With r2SCAN meta-GGA, we obtain for yttrium rhodium tungsten oxide (YRhWO₆) (P2₁, no. 4) a volume of 14 Å³/atom.
With r2SCAN meta-GGA, we obtain for Ba₃P₂F₄ (P4/mmm, no. 123) a volume of 24 Å³/atom.
Calculations on magnesium nickel cobalt oxide (MgNiCo₃O₈) (R-3m, no. 166) with r2SCAN+U yield a volume of 10 Å³/atom.
Calculations on chromium silicide (Cr₂Si) (P-62m, no. 189) (no spin) with r2SCAN meta-GGA yield a volume of 12 Å³/atom.
Calculations on Zr3Mo2Co2Si2 (P21/m) with r2SCAN meta-GGA yield a volume of 16 Å³/atom.
Calculations on iron gallium germanide (Fe₂Ga₂Ge₃) (I4/mmm, no. 139) with r2SCAN meta-GGA yield a volume of 15 Å³/atom.
Calculations on the Nb-Ni compound NbNi (Pmc2₁, no. 26) (no spin) with r2SCAN meta-GGA yield a volume of 14 Å³/atom.
With r2SCAN+rVV10, we obtain for calcium lanthanum zirconium selenide (CaLa₂ZrSe₆) (C2/c, no. 15) a volume of 28 Å³/atom.
With r2SCAN meta-GGA, we obtain for zinc gallium oxide (Zn₂Ga₂O₅) (R3m, no. 160) a volume of 11 Å³/atom.
Calculations on Li2SrCr2Se5 (P3) with r2SCAN meta-GGA yield a volume of 21 Å³/atom.
With r2SCAN+rVV10, we obtain for Cs8AuTl3In5Ga3 (R-3) a volume of 41 Å³/atom.
Calculations on Cu7Ge8Sb5S24 (P1) with optB86b-vdW yield a volume of 23 Å³/atom.
Calculations on ZnSbCl₇ (C2/m, no. 12) with r2SCAN+rVV10 yield a volume of 28 Å³/atom.
With r2SCAN+rVV10, we obtain for zinc gallium tin antimonide (ZnGaSnSb₃) (C222₁, no. 20) a volume of 30 Å³/atom.
Calculations on Ni₄Sb₃Te₂ (R-3m, no. 166) with r2SCAN meta-GGA yield a volume of 20 Å³/atom.
With r2SCAN+U, we obtain for Ag2HfVO5 (R-3) a volume of 16 Å³/atom.
Calculations on hafnium silicide (Hf₂Si₃) (Pmmn, no. 59) with r2SCAN meta-GGA yield a volume of 16 Å³/atom.
With r2SCAN meta-GGA, we obtain for bixbyite In₂O₃ (no spin) a volume of 13 Å³/atom. Experimentally, In2O3 (Ia-3) has a volume of 12.94 Å³/atom (diffraction).
Calculations on lanthanum aluminum oxide (LaAlO₃) (R-3, no. 148) with r2SCAN meta-GGA yield a volume of 12 Å³/atom. Measurements on LaAlO3 (Pm-3m) find a volume of 11.08 Å³/atom (diffraction).
With r2SCAN+rVV10, we obtain for vanadium silver arsenide (VAg₂As₂) (C2/m, no. 12) a volume of 17 Å³/atom.
Calculations on CaLaN (P4/nmm) with r2SCAN+rVV10 yield a volume of 25 Å³/atom.
With r2SCAN meta-GGA, we obtain for LaV₃SiBi (Pmmn, no. 59) a volume of 21 Å³/atom.
Calculations on sodium manganese aluminum oxide (NaMnAlO₃) (R3m, no. 160) with r2SCAN+U yield a volume of 10 Å³/atom.
Calculations on LiBe4P3 (R-3m) with r2SCAN meta-GGA yield a volume of 13 Å³/atom.
Calculations on cobalt iron vanadium oxide (CoFeVO₅) (Pnma, no. 62) with r2SCAN+U yield a volume of 13 Å³/atom.
Calculations on barium yttrium nitride (Ba₃YN₃) (C2/m, no. 12) with r2SCAN meta-GGA yield a volume of 27 Å³/atom.
With r2SCAN+rVV10, we obtain for KGaSn7 (P-43m) a volume of 33 Å³/atom.
Calculations on RhAs4 (I222) with r2SCAN+rVV10 yield a volume of 20 Å³/atom.
With r2SCAN+rVV10, we obtain for scandium tungsten telluride (Sc₂WTe₅) (P-1, no. 2) a volume of 29 Å³/atom.
Calculations on scandium boride (Sc₂B) (P-3m1, no. 164) with r2SCAN meta-GGA yield a volume of 21 Å³/atom.
With r2SCAN+U, we obtain for lanthanum nickel manganese oxide (La₄NiMn₃O₁₂) (P-1, no. 2) a volume of 12 Å³/atom.
Calculations on ruthenium arsenide (Ru₄As₃) (Pnma, no. 62) with r2SCAN meta-GGA yield a volume of 15 Å³/atom.